Computed values

orthorhombic SnAg<sub>2</sub>BaTe<sub>4</sub> (I222); SevenNet-0 (machine-learned potential); lowest Γ-point phonon frequency excluding acoustic modes (imaginary reported as negative): 21.43 cm-1
cubic RuScCa<sub>2</sub>O<sub>6</sub> (Fm-3m); mBEEF (remark: not the ground state); largest local spin magnetic moment μ<sub>spin</sub>: 2.060 μ_B
rhombohedral BiCaSrSbO<sub>6</sub> (R3); SevenNet-0 (machine-learned potential); bulk elastic modulus: 117 GPa
hexagonal AlTa (P6<sub>3</sub>/mmc); MS-B86bl; DOS within ~0.2 eV of E<sub>F</sub>: 0.482 states/eV per atom; average electron speed at the Fermi level: 5.842 10⁵ m/s
rhombohedral Pb<sub>2</sub>Si<sub>3</sub>Ge<sub>5</sub> (R3m), using the Sn<sub>2</sub>Si<sub>3</sub>Ge<sub>5</sub> cell parameters; SCAN+rVV10; DOS within ~0.2 eV of E<sub>F</sub>: 0.114 states/eV per atom
rhombohedral GaLiNiCa (R3m), using the SrNiLiGa cell parameters; HSE06; calculated band gap: 0.0 eV
GaAl3N4 (C2/m); PBEsol; calculated band gap: 3.1 eV [experimental value: Al0.75Ga0.25N (alloy, wurtzite, P63mc): band gap 5.25 eV (film, 300 K, deep-UV photoluminescence)]
cubic Ga<sub>2</sub>Sc<sub>6</sub>O (Fm-3m); HSE06 (remark: doubtful: it includes the strain energy of another functional's geometry); E<sub>form</sub>: -1.0 eV per atom